Calculated properties

crystal	space group	system	theory	remark	result	lab value
V4TaIr5	P4/mmm	on the lattice of V4CrIr5	r2SCAN	-	electronic DOS in a window of about ±0.2 eV centered on the Fermi energy 0.950 states/eV per atom	-
β-tridymite SiO2	-	-	B1WC	-	calculated minimum direct energy gap 7.208 eV	SiO2 (P42/mnm): optical gap 8.75 eV (single crystal, 290 K, optical absorption threshold)
Sr2SnH8	C2/m	+2% biaxial strain in the (001) plane	WC	-	calculated energy band gap 1.97 eV	-
CoAg6Al	P4/mmm	-	PBEsol	not the ground state; doubtful	electronic DOS in a window of about ±0.4 eV centered on the Fermi energy 0.624 states/eV per atom	-
δ-AuSn	P63/mmc	-1% biaxial strain in the (0001) plane	PBEsol	-	electronic DOS in a window of about ±0.2 eV centered on the Fermi energy 0.328 states/eV per atom; mean Fermi velocity ⟨v_F⟩ 11.55 10⁵ m/s; strain energy per atom 2.602 meV/atom; average in-plane stress (tensile positive) -1.672 GPa	-
NbMnGa	I4mm	-	PBEsol	-	softest optical mode frequency at q = 0 (negative if unstable) 135.4 cm⁻¹	-
Fe3N2	I4/mmm	spins alternating (110) planes	MS-B86bl	-	electronic DOS in a window of about ±0.4 eV centered on the Fermi energy 0.569 states/eV per atom; max. atomic spin moment m_s 2.809 μB; energy relative to the ferromagnetically initialized state 2.82 meV per Fe atom	-
CI3F	Pnma	on the lattice of CBr3F	HSE06+D3(BJ)	-	electron band mass 0.82 m0	-